Calculated properties

At the RPBE level, the cobalt (0001) surface with a quarter of its top-layer atoms replaced by tantalum (remark: the added element's arrangement is assumed) shows a WF of 4.64 eV. At the optB88-vdW//rev-vdW-DF2 level, a (02$\bar{2}$1) slab of Ni$_2$Al$_3$ (#164) (outer planes as cut: Ni/Ni/Al/Al2 at depths of 0.0/0.1/0.8/0.9 Å, axes: 4.0 × 4.0 × 4.9 Å) (remark: not checked against measurements) shows a WF of 4.58 eV. According to RPBE, the copper (111) surface with a quarter of its top-layer atoms replaced by magnesium (remark: the added element's arrangement is assumed) has a WF of 3.83 eV. According to rev-vdW-DF2, a (101) slab of zirconium trialuminide (ZrAl$_3$) (#139) (outer planes as cut: Al/Al/Zr/Al at depths of 0.0/0.5/1.0/1.5 Å, axes: 4.0 × 4.0 × 17.3 Å) (remark: not checked against measurements) has a WF of 4.25 eV. Experiment gives ZrAl3 (phase not stated) a work function of 3.31 eV (1400 K, approximate). According to r²SCAN+rVV10, the rhodium (111) surface with a quarter of its top-layer atoms replaced by chromium (remark: the added element's arrangement is assumed) has a WF of 5.03 eV. At the r²SCAN+rVV10//rev-vdW-DF2 level, a (10$\bar{1}$2) slab of niobium disilicide (NbSi$_2$) (#181) (outer planes as cut: Si2/Si/NbSi/Nb at depths of 0.0/0.5/0.9/1.3 Å) (remark: not checked against measurements) shows a WF of 4.93 eV. Experimentally, NbSi2 (P6222) has a work function of 4.19 eV (298 K). At the rev-vdW-DF2 level, a (102) slab of iridium monosilicide (IrSi) (#62) (outer planes as cut: Ir/Si/Ir/Si at depths of 0.0/0.6/0.9/1.0 Å, axes: 5.6 × 3.3 × 6.3 Å) (remark: not checked against measurements) shows a WF of 5.23 eV. Experimentally, IrSi (Pnma) has a work function of 5.08 eV (photoemission in UHV). According to RPBE on rescaled PBEsol geometries, a (501) slab of aluminium (Al) (#225) (unreconstructed, vicinal to (100)) (remark: not checked against measurements) has a WF of 4.15 eV. In the lab, Al (Fm-3m) shows a work function of 4.3 eV (approximate value). At the LDA on rescaled PBEsol geometries level, a (320) slab of ruthenium monoaluminide (RuAl) (#221) (unreconstructed, vicinal to (110), lowest-energy edge termination in PBEsol at midway chemical potentials, whose least coordinated atom is Al with 8 neighbours, with 0.5 more Al atoms per period than the crystal and its terraces would have) (remark: not checked against measurements) shows a WF of 4.71 eV. At the LDA on rescaled PBEsol geometries level, a (132) slab of iridium (Ir) (#225) (unreconstructed, vicinal to (111)) (remark: not checked against measurements) shows a WF of 5.41 eV. When Ir (fcc, Fm-3m) is measured, the work function is 5.27 eV. At the rev-vdW-DF2 level, a (201) slab of cobalt monosilicide (CoSi) (#198) (outer planes as cut: Co/Co/Si/Si at depths of 0.0/0.2/0.3/0.6 Å) (remark: not checked against measurements) shows a WF of 4.63 eV. When CoSi (P213) is measured, the work function is 4.87 eV (polycrystal). At the RPBE//rev-vdW-DF2 level, the (221) surface of CoSi2 (Fm-3m) (outer planes as cut: Co/Si2/Co/Si2 at depths of 0.0/0.4/0.9/1.3 Å) (remark: not checked against measurements) shows a WF of 4.50 eV. When CoSi2 (Fm-3m) is measured, the work function is 4.77 eV (photoemission in ultrahigh vacuum). At the r²SCAN+rVV10//rev-vdW-DF2 level, a (111) slab of zirconium disilicide (ZrSi$_2$) (#63) (outer planes as cut: Zr/Zr/Si/Si2 at depths of 0.0/0.7/0.9/1.7 Å, axes: 3.7 × 14.8 × 3.7 Å) (remark: not checked against measurements) shows a WF of 2.95 eV. Experimentally, ZrSi2 (Cmcm) has a work function of 3.95 eV. According to DFT (PBEsol), the (110) surface of WSi2 (C11b structure, unreconstructed) (remark: not checked against measurements) has a WF of 4.38 eV. At the r²SCAN+rVV10//rev-vdW-DF2 level, a (112) slab of moly disilicide (MoSi$_2$) (#139) (outer planes as cut: Si/Mo/Si/Si at depths of 0.0/0.6/1.3/2.0 Å, axes: 3.2 × 3.2 × 7.9 Å) (remark: not checked against measurements) shows a WF of 4.86 eV. Measurements on MoSi2 (I4/mmm) find a work function of 4.73 eV. At the RPBE on rescaled PBEsol geometries level, a (301) slab of nickel monoaluminide (NiAl) (#221) (unreconstructed, vicinal to Al-ended (100), second lowest-energy edge termination in PBEsol at midway chemical potentials, whose least coordinated atom is Al with 6 neighbours, with 0.5 more Al atoms per period than the crystal and its terraces would have) (remark: not checked against measurements) shows a WF of 4.11 eV. In experiments on NiAl (CsCl structure (B2), Pm-3m), the work function is 4.81 eV ((110) face, photoemission low-energy cutoff). At the rev-vdW-DF2 level, the (201) surface of NiSi (Pnma) (outer planes as cut: Ni/Si/Ni/Si at depths of 0.0/0.1/0.3/0.6 Å, axes: 5.2 × 3.4 × 5.6 Å) (remark: not checked against measurements) shows a WF of 5.05 eV. In the lab, NiSi (Pnma) shows a work function of 4.84 eV (approximate value). According to r²SCAN+rVV10//rev-vdW-DF2, a (310) slab of platinum dialuminide (PtAl$_2$) (#225) (remark: not checked against measurements) has a WF of 4.34 eV. According to r²SCAN+rVV10//rev-vdW-DF2, a (011) slab of Rh$_2$Si (#62) (outer planes as cut: Rh2/Si2/Si2/Rh2 at depths of 0.0/0.1/1.1/1.3 Å, axes: 5.5 × 3.9 × 7.4 Å) (remark: not checked against measurements) has a WF of 4.46 eV. According to LDA on rescaled PBEsol geometries, a (110) slab of nickel disilicide (NiSi$_2$) (fluorite structure, unreconstructed, terrace ending in a whole Si-Ni-Si layer, vicinal to (111), second lowest-energy edge termination in PBEsol at midway chemical potentials, whose least coordinated atom is Ni with 4 neighbours, with 1 fewer Si atom per period than the crystal and its terraces would have) (remark: not checked against measurements) has a WF of 4.86 eV. According to r²SCAN+rVV10, the ruthenium (0001) surface with a quarter of its top-layer atoms replaced by platinum (remark: the added element's arrangement is assumed) has a WF of 5.23 eV. At the rev-vdW-DF2 level, a (001) slab of rhodium monosilicide (RhSi) (#62) (outer planes as cut: Rh/Rh/Si/Si at depths of 0.0/0.6/1.5/2.3 Å, axes: 5.6 × 3.1 × 6.4 Å) (remark: not checked against measurements) shows a WF of 4.65 eV. At the LDA on rescaled PBEsol geometries level, a (310) slab of molybdenum (Mo) (#229) (unreconstructed, vicinal to (110)) (remark: not checked against measurements) shows a WF of 4.17 eV. Measurements on it find a work function of 4.13 eV ((310) face, relative to emitter average, field emission). According to DFT (PBEsol), the (9 -1 1) surface of TiN (Fm-3m) (unreconstructed, vicinal to (100), lowest-energy edge termination in PBEsol at midway chemical potentials, whose least coordinated atom is N with 3 neighbours, with 0.5 more N atoms per period than the crystal and its terraces would have) (remark: not checked against measurements) has a WF of 3.56 eV. At the optB88-vdW//rev-vdW-DF2 level, a (100) slab of platinum monosilicide (PtSi) (#62) (outer planes as cut: Si/Pt2/Si/Si at depths of 0.0/1.0/2.0/2.8 Å, axes: 5.7 × 3.6 × 6.0 Å) (remark: not checked against measurements) shows a WF of 5.18 eV. Experiment gives PtSi (Pnma) a work function of 5.4 eV (approximate mid-value of reported values). According to DFT (PBEsol), Os(0001) has a WF of 5.47 eV. According to optB88-vdW//rev-vdW-DF2, the (11-22) surface of VSi2 (P6222) (outer planes as cut: VSi2/VSi2/VSi/Si at depths of 0.0/0.3/1.5/1.6 Å) (remark: not checked against measurements) has a WF of 4.58 eV. In the lab, VSi2 (P6222) shows a work function of 3.2 eV (298 K). At the DFT (r2SCAN) level, a (111) slab of columbium carbide (NbC) (#225) (15.5 Å slab, with a stepped cut in a cell of 6.34 × 6.34 Å at 60°) shows a WF (the lower of its 2 distinct values) of 2.03 eV and a WF (the higher of its 2 distinct values) of 4.81 eV. According to optB88-vdW//rev-vdW-DF2, a (110) slab of trimolybdenum silicide (Mo$_3$Si) (#223) (outer planes as cut: Si2/Mo2/Mo2/Mo2 at depths of 0.0/0.9/1.7/2.6 Å) (remark: not checked against measurements) has a WF of 4.77 eV.